First-principles data

When a two-dimensional structure of BiAsSe2Te [R3m] (1-layer slab) is calculated with HSE06@PBE (remark: doubtful), the ionization potential (IP) is 6.0 eV. We ran DFT-PBE on the LiBGeO4(100) surface [I-4] (thickness t = 9.1 Å) and found that its ionization potential (IP) is 7.2 eV. We ran DFT (LDA) on a two-dimensional structure of 1T-HfSe2 [P-3m1] (4 layers thick) and found that its ionization potential (IP) is 5.6 eV. We ran PBE+D3 on a two-dimensional structure of monoclinic InSe (4 layers thick) and found that its ionization potential (IP) is 5.5 eV. We ran HSE06@PBE on a two-dimensional structure of Sn2S3Se [Cm] (2 layers thick) (remark: doubtful) and found that its ionization potential (IP) is 7.0 eV. When a two-dimensional structure of Ga7AlTe2Se2S4 is calculated with RPBE (remark: doubtful), the ionization potential (IP) is 5.2 eV. When the LiNa2N3O6(010) surface [Imm2] (thickness t = 10.3 Å) is calculated with r²SCAN+rVV10, the ionization potential (IP) is 5.5 eV. When the (100) surface of Sr2MgWO6 [I4/m] (11.1 Å film) is calculated with DFT-r2SCAN, the ionization potential (IP) is 5.6 eV. We ran HSE06@PBE on the CdMgSe2(10-10) surface [P63mc] (thickness t = 7.5 Å) and found that its ionization potential (IP) is 6.4 eV. When the (110) surface of anatase HfO2 [I41/amd] (7.1 Å film) is calculated with HSE06@PBE, the ionization potential (IP) is 7.2 eV. We ran HSE06@PBE on the (100) surface of tetragonal YOF [P4/nmm] (5.7 Å film) and found that its ionization potential (IP) is 5.9 eV. When a two-dimensional structure of tetragonal BiOBr (1-layer slab) is calculated with DFT-r2SCAN, the ionization potential (IP) is 7.6 eV. Measurements on BiOBr (P4/nmm) find an ionisation energy of 5.94 eV (as-prepared powder, UPS). We ran PBE0@PBE on the CdZnTe2(110) surface [I-42d] (thickness t = 6.7 Å) and found that its ionization potential (IP) is 6.1 eV. When the (100) surface of Mg4ZnO5 [C2/m] (17.2 Å film) is calculated with DFT-r2SCAN, the ionization potential (IP) is 4.4 eV. When the orthorhombic InS(001) surface [Pnnm] (thickness t = 3.9 Å) is calculated with DFT-HSE06, the ionization potential (IP) is 5.9 eV. When a sheet of NiClI [R3m] (1 layer) is calculated with DFT-HSE06 (remark: doubtful), the ionization potential (IP) is 5.7 eV. When the (11-20) surface of In5P2As3 [R3m] (4.2 Å film) is calculated with DFT (LDA), the ionization potential (IP) is 5.4 eV. When a two-dimensional structure of rhombohedral MoS2 (2 layers thick) is calculated with optB88-vdW (remark: doubtful), the ionization potential (IP) is 5.6 eV. Experiment gives MoS2 (2H monolayer, P63/mmc) an ionisation energy of 6.02 eV (monolayer, UPS). When a neutral zirconium vacancy defect (VZr) (next to 2 S and 4 Se) in a sheet of ZrSSe (36 atoms/cell) is calculated with DFT-r2SCAN, the ionization potential (IP) is 6.3 eV. When a two-dimensional structure of WCu2S2Se2 [Cmm2] (2 layers thick) is calculated with optB88-vdW (remark: doubtful), the ionization potential (IP) is 5.7 eV. We ran DFT-PBEsol on a (010) slab of LaBO3 (thickness ≈ 8 Å) and found that its ionization potential (IP) is 6.3 eV. We ran DFT (LDA) on a two-dimensional structure of W2S3Se [Cm] (1-layer slab) (remark: doubtful) and found that its ionization potential (IP) is 5.6 eV. We ran DFT-PBE on the TaScO4(010) surface [C2/c] (thickness t = 16.2 Å) and found that its ionization potential (IP) is 6.6 eV. When the Ge2STe(010) surface [Cm] (thickness t = 13.9 Å) is calculated with HSE03 (remark: doubtful: the k-points may have missed a band edge, or a crossing of bands), the ionization potential (IP) is 4.9 eV.